DFT results

rhombohedral perovskite lanthanum aluminium oxide, temperature: 300 | Boltzmann equation in PET-MAD, on a structure that the potential relaxed and DFT didn't | mean LTC at room temperature (phonon Boltzmann equation, machine-learned force field) 11.84 W/(m K) | BTE-calculated κ_latt in the direction of easiest heat flow at room temperature (ML interatomic potential) 12.98 W/(m K) | smallest eigenvalue of κ_lat (ML potential, phonon BTE, T = 300 K) 11.27 W/(m K) | max-to-min anisotropy ratio of the phonon thermal conductivity at room temperature from BTE calculations with a machine-learned force field 1.15 | MLIP-BTE average κ_lat at room temperature with no isotope scattering 11.85 W/(m K) | average phonon linewidth as a percentage of frequency at room temperature from a BTE calculation with a machine learning potential (MLP) 2.06 % [experiment: thermal conductivity = 0.32 W/(cm K) (single crystal, substrate at superconducting YBCO bolometer operating temperature)]
Mg3Zr4N7 (space group C2/m) | r²SCAN+rVV10 | lowest principal plasma energy 2.91 eV | ratio of the second-largest to the largest principal plasma energy 0.95 | flat-surface absorptance averaged over the solar spectrum 67 % | visible light transmittance of a film 10 nm thick 83 % | localized surface plasmon resonance quality factor −ε_1/ε_2 at 1064 nm 1.22 | reflectance at 1064 nm 57 %
BaIn2P2 (space group R-3m) | G0W0@r²SCAN (with r²SCAN's spin-orbit coupling added) | calculated minimum direct band gap (G0W0+SOC) 0.76 eV | calculated G0W0+SOC direct–fundamental gap difference 0.00 eV
double perovskite Ba2ZnMoO6 | r²SCAN+U | B_0 141 GPa
CoMoO3(SeO3)·H2O (space group P-1) | derived from harmonic phonons (r²SCAN+U, with PBEsol+U's Born charges) | r2SCAN+U lattice heat capacity per unit volume at 298 K in the harmonic approximation 2.44 MJ/(m³·K)
silicon(IV) oxide (space group Fddd), non-spin-polarized | r2SCAN | calculated minimum vertical gap between the valence and conduction bands 5.64 eV [experiment: SiO2 (P42/mnm): optical gap = 8.75 eV (single crystal, 290 K, optical absorption threshold)]
Ba4In10Sn13 (space group I-43m) | r2SCAN | formation energy -0.3 eV/atom
PtSnSe (space group Pca21), gap: HSE06, wavelength: 589, thickness: 500 | r²SCAN+rVV10 with independent particles and HSE06's gap, where absorption reaches 1 per μm (remark: by direct transitions alone, 0.57 eV above the indirect gap) | E(α = 1 μm⁻¹) 1.26 eV
TiSn4S6 (space group Cc) | r²SCAN+rVV10 | magnetization M 0.0 Bohr magnetons per atom
MgCdGe2As4 (space group I-4), wavelength: 670, thickness: 2500, diameter: 30, bias: 5, gap: HSE06, bands: semilocal | a photodiode's simulation (drift-diffusion, with HSE06's gap and AMSET on r²SCAN's bands) | PD bandwidth 32.03 GHz | photodiode quantum efficiency (QE) at 670 nm 100 % | bandwidth-efficiency product 32.03 GHz | J_sat 3273.4 A/cm²
LuYInSbO7 (space group Imma), wavelength: 248, thickness: 2000, diameter: 50, bias: 3, gap: HSE06, bands: semilocal | AMSET (on r²SCAN's bands) | electron drift mobility in the photodiode 57.6 cm² V⁻¹ s⁻¹ | μ_h (photodiode) 8.0 cm² V⁻¹ s⁻¹
tricopper germanide (space group I4/mmm) | PBEsol | average volume per atom 12 Å^3/atom